Computed values

In experiments on PtTe2 (P-3m1), the volume is 24.43 Å³/atom (diffraction). Calculations on PtTe2 [P-3m1] with MACE-MPA-0 (machine-learned potential) yield a volume of 26.1 Å³ per atom.